Computed values

[PBE0] MgScGaO₄ (R3m), substitutional gold on the magnesium site (Au_Mg), sublattice concentration 1/4 (remark: doubtful): theoretical widest band gap in the vicinity of the Fermi level = 2.409 eV
[PBE0] chalcopyrite MgSiN2 (I-42d): theoretical widest band gap in the vicinity of the Fermi level = 5.499 eV, theoretical E_LUMO − E_HOMO = 5.499 eV [observed: MgSiN2 (Pna21): band gap = 5.6 eV (X-ray emission and absorption)]
[PBEsol] Cs₂PtC₂ (P3̄m1), substitutional gold on the platinum site (Au_Pt), sublattice concentration 1/6 (remark: doubtful: the moment doesn't fit the electron count, so bands are partly filled on this k-mesh): theoretical widest band gap in the vicinity of the Fermi level = 1.043 eV, theoretical E_LUMO − E_HOMO = 0.000 eV
[PBE] Al₅P₄As (R3m), neutral phosphorus vacancy (V_P) (site 1 of 4), 30 atoms/cell (remark: doubtful): theoretical widest band gap in the vicinity of the Fermi level = 0.512 eV
[PBE] MoSe₂, substitutional niobium on the molybdenum site (Nb_Mo) in a sheet, x_Nb = 25%: theoretical widest band gap in the vicinity of the Fermi level = 1.475 eV, theoretical E_LUMO − E_HOMO = 0.000 eV
[HSE06@PBE] AlPSe4 (C2): theoretical widest band gap in the vicinity of the Fermi level = 2.287 eV, theoretical E_LUMO − E_HOMO = 2.287 eV
[HSE06] HfZrTi₂S₈ (Pm), substitutional tantalum on the titanium site (Ta_Ti) (site 1 of 2), sublattice concentration 1/4: theoretical widest band gap in the vicinity of the Fermi level = 0.709 eV, theoretical E_LUMO − E_HOMO = 0.000 eV
[PBEsol] SnGeSi₂O₈ (Immm), substitutional aluminum on the silicon site (Al_Si), x_Al = 16.7%: theoretical widest band gap in the vicinity of the Fermi level = 2.527 eV, theoretical E_LUMO − E_HOMO = 0.000 eV
[HSE06] GaS (R3̄m), substitutional carbon on the gallium site (C_Ga), x_C = 7.14%: theoretical widest band gap in the vicinity of the Fermi level = 1.314 eV, theoretical E_LUMO − E_HOMO = 0.581 eV, total spin magnetic moment of the cell = 1 μ_B, max. atomic spin moment ms = 0.172 μ_B [observed: GaS (3-layer polytype, R-3m): band gap = 2.55 eV (film, room-temperature photoluminescence)]
[r2SCAN] SnGe2SiO8 (Imm2), neutral Ge vacancy (site 2 of 2), 36-atom cell: theoretical widest band gap in the vicinity of the Fermi level = 1.765 eV, theoretical E_LUMO − E_HOMO = 0.000 eV
[r2SCAN+D3(BJ)] Ge₂SiN₄ (P2₁/m): theoretical widest band gap in the vicinity of the Fermi level = 3.223 eV, theoretical E_LUMO − E_HOMO = 3.223 eV
[HSE06] WMo₃S₄Se₄ (P3m1): theoretical widest band gap in the vicinity of the Fermi level = 0.742 eV, theoretical E_LUMO − E_HOMO = 0.742 eV
[PW91] Ta₂O₅ (Cmmm): theoretical widest band gap in the vicinity of the Fermi level = 2.235 eV, theoretical E_LUMO − E_HOMO = 2.235 eV [observed: Ta2O5 (phase not stated): band gap = 4.2 eV (300 K)]
[r2SCAN+D4] CdZnTe₂ (P3m1), substitutional indium on the cadmium site (In_Cd), x_In = 25%: theoretical widest band gap in the vicinity of the Fermi level = 0.818 eV, theoretical E_LUMO − E_HOMO = 0.000 eV
[LDA] HfO₂ (P3̄m1), substitutional selenium on the oxygen site (Se_O), sublattice concentration 1/18: theoretical widest band gap in the vicinity of the Fermi level = 3.167 eV, theoretical E_LUMO − E_HOMO = 3.167 eV [observed: undoped HfO2 (phase not stated): band gap = 5.93 eV]
[HSE06@PBE] GaAlAs₂ (Cm): theoretical widest band gap in the vicinity of the Fermi level = 1.609 eV, theoretical E_LUMO − E_HOMO = 1.609 eV
[PBEsol] β-AlF₃, neutral aluminum vacancy (V_Al) (site 2 of 2), 24 atoms/cell: theoretical widest band gap in the vicinity of the Fermi level = 6.671 eV, theoretical E_LUMO − E_HOMO = 0.000 eV [observed: undoped AlF3 (R-3c): band gap = 11.0 eV (approximate value)]
[r2SCANh] SnGeSiN4 (Pm), neutral Sn vacancy (site 1 of 2), 28-atom cell: theoretical widest band gap in the vicinity of the Fermi level = 0.344 eV, theoretical E_LUMO − E_HOMO = 0.283 eV, total spin magnetic moment of the cell = 4 μ_B, max. atomic spin moment ms = 0.790 μ_B
[LDA] 2H-MoTe₂ (P6₃/mmc): theoretical widest band gap in the vicinity of the Fermi level = 0.679 eV, theoretical E_LUMO − E_HOMO = 0.679 eV [observed: band gap = 1.0 eV (indirect, bulk)]
[PBEsol] CuInO₂ (P6₃/mmc), substitutional nitrogen on the oxygen site (N_O), x_N = 6.25%: theoretical widest band gap in the vicinity of the Fermi level = 0.514 eV, theoretical E_LUMO − E_HOMO = 0.000 eV
[PBEsol] wurtzite BN, at a (0001) biaxial strain of -0.75%: theoretical widest band gap in the vicinity of the Fermi level = 4.876 eV, theoretical E_LUMO − E_HOMO = 4.876 eV [observed: unstrained BN (adamantine): band gap = 6.5 eV (300 K)]
[HSE06+D4] LiAgO (P-42m), neutral O vacancy (next to 2 Ag and 2 Li), 24-atom cell: theoretical widest band gap in the vicinity of the Fermi level = 2.006 eV, theoretical E_LUMO − E_HOMO = 2.006 eV
[HSE03] WSe2, sheet: theoretical widest band gap in the vicinity of the Fermi level = 2.057 eV, theoretical E_LUMO − E_HOMO = 2.057 eV
[LDA] Hf₂ZrTiO₈ (Cm), neutral titanium on the hafnium site (Ti_Hf) (site 1 of 2), 36 atoms/cell: theoretical widest band gap in the vicinity of the Fermi level = 2.590 eV, theoretical E_LUMO − E_HOMO = 2.590 eV
[PBE] CsSb₂S₄ (P1̄): theoretical widest band gap in the vicinity of the Fermi level = 1.460 eV, theoretical E_LUMO − E_HOMO = 1.460 eV [observed: optical gap = 2.05 eV (at an unstated temperature)]
[HSE06@PBE] MgCd₂Zn₂S₅ (Cm): theoretical widest band gap in the vicinity of the Fermi level = 2.674 eV, theoretical E_LUMO − E_HOMO = 2.674 eV
[PBE] ZrTi₃O₈ (Cmmm): theoretical widest band gap in the vicinity of the Fermi level = 1.931 eV, theoretical E_LUMO − E_HOMO = 1.931 eV
[AM05] Mg₂GeSiN₄ (P2₁), substitutional bismuth on the magnesium site (Bi_Mg) (site 1 of 2), sublattice concentration 1/8: theoretical widest band gap in the vicinity of the Fermi level = 1.318 eV, theoretical E_LUMO − E_HOMO = 0.105 eV
[HSE06@PBE] SnSb2Te4, Bi substituting for Sb in a sheet, 1 in 8: theoretical widest band gap in the vicinity of the Fermi level = 0.896 eV, theoretical E_LUMO − E_HOMO = 0.896 eV
[GLLB-SC] InGa₃TeSe₃ (P1), neutral selenium on the tellurium site (Se_Te) (site 1 of 2), 32 atoms/cell: theoretical widest band gap in the vicinity of the Fermi level = 0.928 eV, theoretical E_LUMO − E_HOMO = 0.928 eV
[mBJ] GeSi₅N₈ (Pm), substitutional carbon on the nitrogen site (C_N) (site 5 of 8), x_C = 6.25% (remark: doubtful): theoretical widest band gap in the vicinity of the Fermi level = 2.569 eV
[PBE] HfZrO₄ (P4̄m2), neutral hafnium self-interstitial (Hfᵢ), 24 atoms/cell: theoretical widest band gap in the vicinity of the Fermi level = 2.187 eV, theoretical E_LUMO − E_HOMO = 0.700 eV